Simulation summary

GLLB-SC run on W3MoS4Se4 in P3m1, -2% biaxial strain in the (0001) plane (remark: doubtful) finished: orientationally averaged effective hole mass (harmonic average) = 0.924 mₑ
r2SCAN run on InB2P3 in R3 finished: orientationally averaged effective hole mass (harmonic average) = 0.339 mₑ
PBEsol run on AlAs3GaIn in #8, +1% [001] uniaxial strain finished: orientationally averaged effective hole mass (harmonic average) = 0.087 mₑ, E_strained − E_unstrained = 0.480 meV per atom, stress along the uniaxial loading direction (positive for tension) = 0.659 GPa
PBE run on Ba2O6TiZr in #99, (001) biaxial strain, ε_∥ = -3.6%, ε_⊥ = 0 (remark: doubtful) finished: orientationally averaged effective hole mass (harmonic average) = 1.171 mₑ, E_strained − E_unstrained = 48.00 meV per atom
revPBE+D3 run on ordered Sn0.5Ge0.5O2 in #14 finished: orientationally averaged effective hole mass (harmonic average) = 1.574 mₑ
mBJ run on Al2LaO12Y5 in #8 (remark: doubtful) finished: orientationally averaged effective hole mass (harmonic average) = 2.286 mₑ
SCAN run on HfO4Si in #65, [010]–[100] shear strain: +4.5% finished: orientationally averaged effective hole mass (harmonic average) = 1.792 mₑ, E_strained − E_unstrained = 4.929 meV per atom, shear stress = 3.518 GPa
WC run on Al3BN6Y2 in #156 finished: orientationally averaged effective hole mass (harmonic average) = 0.907 mₑ
PBE run on CdMg2O4Zn in #6, under biaxial strain of +0.8% in the (001) plane finished: orientationally averaged effective hole mass (harmonic average) = 0.836 mₑ, E_strained − E_unstrained = 0.705 meV per atom, mean in-plane normal stress in the tension-positive convention = 1.198 GPa
PBEsol run on Ba3O9Sn2Ti in #123, (100) biaxial strain, ε_∥ = +1.6%, ε_⊥ = 0 (remark: doubtful) finished: orientationally averaged effective hole mass (harmonic average) = 1.772 mₑ
PBEsol run on HfO6SnZn2 in #146, 4 GPa (remark: doubtful) finished: orientationally averaged effective hole mass (harmonic average) = 4.103 mₑ
PBE run on AlGaIn2N6Y2 in #6 finished: orientationally averaged effective hole mass (harmonic average) = 0.711 mₑ
PBE+D3(BJ) run on BaLi4N2 in #141 finished: orientationally averaged effective hole mass (harmonic average) = 2.005 mₑ
optB88-vdW run on Ta2O5 in C2/m, -0.5% biaxial strain in the (001) plane (remark: doubtful) finished: orientationally averaged effective hole mass (harmonic average) = 1.340 mₑ
r2SCAN run on ordered Ga0.25Al0.75N in #6 finished: orientationally averaged effective hole mass (harmonic average) = 0.715 mₑ
LAK run on CaO6PbZr2 in #123 (remark: doubtful) finished: orientationally averaged effective hole mass (harmonic average) = 1.874 mₑ
LDA run on Br4Sn in #14, [010]–[001] shear strain: +0.75% (remark: doubtful) finished: orientationally averaged effective hole mass (harmonic average) = 2.175 mₑ
rev-vdW-DF2 run on AlBN2 in #156 finished: orientationally averaged effective hole mass (harmonic average) = 0.999 mₑ
r2SCAN run on NiPS3 in #12 finished: orientationally averaged effective hole mass (harmonic average) = 1.017 mₑ, maximum spin magnetic moment on a single atom = 1.357 Bohr magnetons; vs experimental value: ordered moment 1.05 μB (for Ni, by neutron diffraction)
rev-vdW-DF2 run on BaHf2O6Sr in #123, under uniaxial strain of +2.4% in the [001] direction, other dimensions fixed (remark: doubtful) finished: orientationally averaged effective hole mass (harmonic average) = 1.188 mₑ
PBE run on I2OSr2 in #65 (remark: doubtful) finished: orientationally averaged effective hole mass (harmonic average) = 0.569 mₑ
PBEsol run on Li5O5Sb in #12, +1.5% [001] uniaxial strain (remark: doubtful) finished: orientationally averaged effective hole mass (harmonic average) = 1.488 mₑ
PBEsol run on O6ScSr2Ta in #25 (remark: doubtful) finished: orientationally averaged effective hole mass (harmonic average) = 1.443 mₑ
PBE run on AlGa2In2N5 in #44 finished: orientationally averaged effective hole mass (harmonic average) = 0.287 mₑ
PBE+U run on AuCuO8Re2 in #82 finished: orientationally averaged effective hole mass (harmonic average) = 1.949 mₑ
r2SCAN run on CdZn3S2Te2 in Cmm2, +0.5% uniaxial strain along [001] finished: orientationally averaged effective hole mass (harmonic average) = 0.289 mₑ, E_strained − E_unstrained = 0.029 meV per atom, stress along the uniaxial loading direction (positive for tension) = 0.201 GPa
LDA run on ZrHfSiO6 in P2, +4.5% uniaxial strain along [010], other dimensions held (remark: doubtful) finished: orientationally averaged effective hole mass (harmonic average) = 2.277 mₑ
PBEsol run on O3SiZn in #155 (remark: doubtful) finished: orientationally averaged effective hole mass (harmonic average) = 1.279 mₑ
PBE run on ordered Ga0.2Al0.8Sb in #8, under biaxial strain of -1.2% in the (100) plane finished: orientationally averaged effective hole mass (harmonic average) = 0.141 mₑ, E_strained − E_unstrained = 2.762 meV per atom, mean in-plane normal stress in the tension-positive convention = -1.228 GPa
PBE+D3(BJ) run on Bi2SeTe2 in #160, +0.8% [1-100] uniaxial strain finished: orientationally averaged effective hole mass (harmonic average) = 0.096 mₑ, E_strained − E_unstrained = 0.305 meV per atom, stress along the uniaxial loading direction (positive for tension) = 0.396 GPa
r2SCAN run on CsGeBr2I in Amm2 finished: orientationally averaged effective hole mass (harmonic average) = 0.127 mₑ
MS2 run on H6LaO6Y in #174, under biaxial strain of -1.2% in the (0001) plane finished: orientationally averaged effective hole mass (harmonic average) = 1.044 mₑ, E_strained − E_unstrained = 1.325 meV per atom, mean in-plane normal stress in the tension-positive convention = -1.391 GPa